Computed values

Cu₉NTe₃ (space group Pm3̄m, #221) was studied in PBEsol, where its volume equals 15.3 Å³/atom.
alpha-lead(IV) oxide (space group Pbcn, #60) (-1.6% uniaxial strain along [001]) was studied in r2SCAN, where its volume equals 13.7 Å³/atom. When unstrained PbO2 (Pbcn) is measured, the volume is 13.49 Å³/atom (diffraction).
Within HISS, MoRu (space group Pm3̄m, #221) is found to have a volume of 14.7 Å³/atom.
C₂ClNO (space group P1̄, #2) (at 1 GPa) was studied in PET-OMAD-S+D3(BJ) (machine-learned potential), where its volume equals 15.2 Å³/atom.
Within HSEsol, Gd₃HfO (space group P4̄m2, #115) is found to have a volume of 22.8 Å³/atom.
Within r2SCAN, VMn₂GaO₆ (space group R3, #146) is found to have a volume of 10.1 Å³/atom.
BiTe (space group Fm-3m) was studied in HSE06, where its volume equals 33.1 Å³/atom. In experiments on BiTe (Fm-3m), the volume is 33.85 Å³/atom (diffraction).
Within SevenNet-l3i5 (machine-learned potential), SrCuSe2 (space group Cmcm) (-1.2% biaxial strain in the (001) plane) is found to have a volume of 26.3 Å³/atom.
Within HSE06, Cu₄InSn₂Sb (space group Pmm2, #25) is found to have a volume of 18.7 Å³/atom.
Ba₃NiRu₂Ir₃As₆ (space group F222, #22) (+2.4% biaxial strain in the (100) plane) was studied in HSE06, where its volume equals 21.8 Å³/atom.
Cu₂CdIn₂Se₅ (space group Cm, #8) (-0.8% biaxial strain in the (001) plane) was studied in HSE06, where its volume equals 25.5 Å³/atom.
Within OFR2, Pt₅Mn (space group P4/mmm, #123) (remark: not the ground state) is found to have a volume of 14.9 Å³/atom.
Within r²SCAN+rVV10, Ge₂SSe (space group Pmn2₁, #31) is found to have a volume of 22.3 Å³/atom.
Within HSE06+D3, C₈H₂₀Cu₂I₂N₄S₄ (space group P1̄, #2) is found to have a volume of 12.5 Å³/atom. Experiment gives it a volume of 12.75 Å³/atom (296 K, diffraction).
Ti4NbW3Cu4 (space group P-1) (at 5 GPa) was studied in PET-OMat-S (machine-learned potential), where its volume equals 14.6 Å³/atom.
ZrTiNi₂Si₂ (space group P4̄m2, #115) was studied in SevenNet-l3i5 (machine-learned potential), where its volume equals 15.5 Å³/atom.